Task: estimate the DFT-PBE result for a Mn substitutional on Nb in D022 niobium trialuminide (20% Mn-doped).
Answer: density of states N(E) averaged over approximately E_F ± 0.4 eV 0.186 states/eV per atom, spin polarization near the Fermi level 7.64 %, total magnetization of the cell 1.938 μ_B and largest atomic spin magnetic moment 2.072 μ_B

Task: estimate the rev-vdW-DF2 result for PtSeTe (No. 156).
Answer: density of states N(E) averaged over approximately E_F ± 0.2 eV 0.359 states/eV per atom

Task: estimate the SevenNet-l3i5 (machine-learned potential) result for cubic sodium tantalum oxide.
Answer: cell volume per atom 12.6 Å³ per atom
Measurements on it find a volume of 12.15 Å³/atom (diffraction).

Q: What does PBE+D3(BJ) give for the (111) surface of antifluorite Mg2Sn (Fm-3m) (7.8 Å film) (remark: doubtful: the cell isn't fully relaxed)?
A: The electron affinity χ is 3.19 eV.

Task: estimate the DFT-PBEsol result for Al3InN4 (No. 215).
Answer: calculated widest band gap in the vicinity of the Fermi level 2.497 eV and calculated E_gap (HOMO-LUMO) 2.497 eV

Task: estimate the WC result for CaCo2As2 (100) (No. 139) (8.0 Å slab).
Answer: density of states N(E) averaged over approximately E_F ± 0.2 eV 0.678 states/eV per atom and largest atomic spin magnetic moment 0.002 μ_B

Task: estimate the DFT-PBEsol result for an In substitutional on Si in α-ThSi2-type lanthanum disilicide (substituted fraction x = 1/20).
Answer: density of states N(E) averaged over approximately E_F ± 0.4 eV 0.502 states/eV per atom

Task: estimate the SevenNet-0 (machine-learned potential) result for the (001) surface of NbGe2 (I4/mmm) (17.0 Å film).
Answer: surface energy γ 0.70 J/m²

Task: estimate the DFT-PBEsol result for TiMoC (P3m1).
Answer: density of states N(E) averaged over approximately E_F ± 0.4 eV 0.601 states/eV per atom

Q: What does DFT-PBEsol give for neutral interstitial Bi in NiAs-type platinum monobismuthide (32-atom cell, Pt-rich growth conditions) (remark: doubtful: it includes the strain energy of another functional's geometry)?
A: The formation energy is 4.08 eV.

Task: estimate the DFT-PBEsol result for the (001) surface of rutile ZnF2 (P42/mnm) (7.8 Å film).
Answer: surface energy γ 0.76 J/m²

Q: What does r2SCAN+rVV10 give for a 2D form of SiSSe (No. 156) (number of layers: 2)?
A: The calculated direct band gap is 1.563 eV.

Q: What does PET-MAD-S 1.6 (machine-learned potential) give for bismuth antimonide (No. 13)?
A: The E_f is 0.00 eV per atom.

Q: What does DFT-PBEsol give for L11 CuNi (R-3m) (remark: doubtful)?
A: The density of states N(E) averaged over approximately E_F ± 0.2 eV is 0.860 states/eV per atom.

Task: estimate the DFT-PBEsol result for WC-type vanadium mononitride (11-20) (6.9 Å slab).
Answer: density of states N(E) averaged over approximately E_F ± 0.2 eV 0.701 states/eV per atom

Q: What does MACE-MPA-0 (machine-learned potential) give for a Bi substitutional on Se (next to 2 Ge and 1 Sn) in SnGe3SSe3 (No. 6) (substituted fraction x = 1/12) (remark: doubtful: it includes the strain energy of another functional's geometry)?
A: The substitution energy is 1.36 eV.

Task: estimate the GFN1-xTB (tight binding) result for Al2InGaP4 (No. 6).
Answer: elastic-constant Debye temperature T_D 372.7 K

Q: What does PW91 give for monoclinic trinickel tetraselenide (001) (15.8 Å slab)?
A: The E_vac − E_F is 5.12 eV.

Q: What does DFT (r2SCAN) give for Au3AgIn (11-20) (No. 156) (9.2 Å slab)?
A: The E_vac − E_F is 4.63 eV.

Q: What does BLYP give for a neutral Ta vacancy defect (next to 4 Ge, 2 Si and 6 Ta) in Ta2SiGe (No. 25) (simulation box of 32 atoms)?
A: The density of states N(E) averaged over approximately E_F ± 0.4 eV is 0.524 states/eV per atom.

Q: What does DFT (r2SCAN) give for Al2ClF5 (No. 139)?
A: The E_f is -3.40 eV per atom.

Q: What does DFT-PBEsol give for SnSiGe2 (No. 156)?
A: The density of states N(E) averaged over approximately E_F ± 0.2 eV is 0.061 states/eV per atom.

Task: estimate the DFT-PBE result for double perovskite caesium silver antimony chloride.
Answer: lattice constant a 10.85 angstrom
In experiments on it, a = 10.664 Å (213 K, diffraction).

Q: What does DFT-PBEsol give for SrSiN2 (No. 64)?
A: The cell volume per atom is 13.6 Å³ per atom.
In the lab, SrSiN2 (P21/c) shows a volume of 13.71 Å³/atom (150 K, diffraction).

Task: estimate the WC result for Hf5ZrCN5 (No. 8) (remark: doubtful: it includes the strain energy of another functional's geometry).
Answer: E_f -2.00 eV per atom

Task: estimate the DFT-PBEsol result for scheelite-type rubidium pertechnetate (001) (No. 88) (9.8 Å slab).
Answer: electron affinity χ 3.92 eV

Task: estimate the DFT-PBE result for a neutral O vacancy defect (next to 2 Al) in Pb2AlNbO6 (No. 123) (simulation box of 30 atoms).
Answer: average outward breathing displacement of the defect's nearest neighbours 0.253 angstrom and largest displacement magnitude among host-lattice atoms 0.258 angstrom

Task: estimate the DFT (LDA) result for C54 TiGe2 (Fddd) (remark: doubtful: it includes the strain energy of another functional's geometry).
Answer: E_f -0.52 eV per atom

Q: What does TASK give for Zn2HfSnO6 (R3)?
A: The average electron effective mass is 0.36 m₀.

Task: estimate the DFT-PBE result for the neutral F interstitial in Cd2HgS2Se (No. 156) (simulation box of 24 atoms) (remark: doubtful).
Answer: total magnetization of the cell 0.373 μ_B and largest atomic spin magnetic moment 0.019 μ_B

Task: estimate the MACE-MPA-0 (machine-learned potential) result for MnCoGe (11-20) (No. 194) (6.0 Å slab).
Answer: surface energy γ 1.52 J/m²

Task: estimate the r2SCAN+rVV10 result for chromium(III) oxide chloride (No. 59).
Answer: lattice constant a 3.184 angstrom, lattice parameter b 3.859 angstrom and c-axis lattice parameter 7.672 angstrom
Measurements on CrOCl (Pmmn) find a = 3.179 Å (on the paper's own axes).